Computed values

| Compound | Symmetry | Case | measured | Theory | Average volume per atom [Å³/atom] |
|---|---|---|---|---|---|
| chalcopyrite CdSiAs2 | I-42d | +3% (001) biaxial strain | - | WC | 24.2 |
| Sc2InGaO6 | R3 | - | - | vdW-DF-cx | 11.6 |
| Mg5ZnSe6 | Cmmm | - | - | MACE-MPA-0 (machine-learned potential) | 20.6 |
| Mo4S3Se5 | P3m1 | -1.6% (0001) biaxial strain | - | MACE-MPA-0+D3(BJ) (machine-learned potential) | 18.9 |
| chalcopyrite CuGaSe2 | I-42d | +0.5% uniaxial strain parallel to [110] | unstrained CuGaSe2 (I-42d): volume 21.76 Å³/atom (293 K, diffraction) | PBEsol | 21.5 |
| Cr12Mn11B6 | Fm-3m | - | - | PBE | 10.3 |
| rock-salt HfC | Fm-3m | - | - | PBEsol | 12.3 |
| Ti4SeTe7 | P3m1 | - | - | rev-vdW-DF2 | 26.6 |
| Ru7B3 | P63mc | - | volume 11.37 Å³/atom (diffraction) | PET-MAD-S 1.6 (machine-learned potential) | 11.3 |
| GeS | R3m | - | GeS (Pnma): volume 20.54 Å³/atom (diffraction) | optB88-vdW | 21.6 |
| defect chalcopyrite ZnGa2Se4 | I-4 | - | - | LDA | 22.7 |
| SiSn | I-4m2 | at 6 gigapascals | - | PBEsol | 19.6 |
| Ba2Cu2PSb | P-6m2 | +2% (0001) biaxial strain | - | PBEsol | 26.1 |
| TiNi2Au | Fm-3m | - | - | EAM (force field) | 14.2 |
| ZrTaSiGe | Pmn21 | - | - | PET-OMat-S (machine-learned potential) | 17.8 |
| PbTiO2S | P4mm | - | - | PET-MAD-S 1.6 (machine-learned potential) | 16.7 |
| CaNiAs | I41md | - | - | PBE | 19.4 |
| Al2NP | P-4m2 | - | - | revPBE | 15.3 |
| ZrNbC2 | R-3m | - | - | PBEsol | 11.8 |
| In4As3P | P-43m | +2.4% (001) biaxial strain | - | PW91 | 29.2 |
| Ba2Sr2Sn3Si5 | Cm | - | - | MACE-MPA-0 (machine-learned potential) | 28.2 |
| ZnInGaO4 | Imma | - | - | PBE | 12.0 |
| Sr2RuO2S2 | I4/mmm | +0.75% (110) biaxial strain | - | PBEsol | 17.2 |
| TiSi | P4/nmm | - | - | PBEsol | 14.8 |
| CdBeSeTe | P3m1 | - | - | PBEsol | 25.0 |
| Mn2FeCo | P4/mmm | -2% uniaxial strain along [001] | - | MACE-MPA-0 (machine-learned potential) | 11.6 |
| TaNbO5 | Immm | - | - | AM05 | 13.8 |
| InGa2AlSb4 | R3m | -1% (11-20) biaxial strain | - | PBE+D3 | 31.0 |
| GaAlP2 | P3m1 | +2% uniaxial strain along [1-100] | - | r2SCAN | 20.7 |
| Sn2Si3C4Ge | R3m | -0.5% (0001) biaxial strain | - | PBEsol | 14.3 |
| L12 TaRh3 | - | - | volume 14.38 Å³/atom (diffraction) | PBE | 14.8 |
| cubic perovskite LaAlO3 | - | -1% (111) biaxial strain | unstrained LaAlO3 (Pm-3m): volume 11.11 Å³/atom (diffraction) | PET-OMAD-S (machine-learned potential) | 10.7 |